Computed values

compound, space group, case, expt., functional, result
AgCu2Al, F-43m, at 1.5 GPa, -, WC, average volume per atom 13.4 A^3/atom
SrHfNi2Sb2, R3m, -1% uniaxial strain along [1-100], -, SevenNet-0 (machine-learned potential), "energy relative to the unstrained structure 0.612 meV per atom; σ (uniaxial, tension positive) -0.832 GPa"
CdZnO2, Pmc2_1, -, -, PET-OMAD-S (machine-learned potential), average volume per atom 13.8 A^3/atom
CrCoNi2B4, Pm, -, -, DFT (PBEsol), average volume per atom 7.9 A^3/atom
T2-MgAl2C2, P-3m1, -, "volume 11.49 Å³/atom (298 K, diffraction)", DFT (PBEsol), average volume per atom 11.4 A^3/atom
BaSrHfTiO6, Pmmm, -3% uniaxial strain along [001], -, AM05+U, "energy relative to the unstrained structure 10.66 meV per atom; σ (uniaxial, tension positive) -8.429 GPa"
Pb3Ti2SnO9, Pm, -, -, MACE-MPA-0 (machine-learned potential), formation energy per atom -2.16 eV per atom
Na2PtH4, I4/mmm, -, -, DFT (PBE), hole effective mass mh* harmonically averaged over directions 2.181 m_e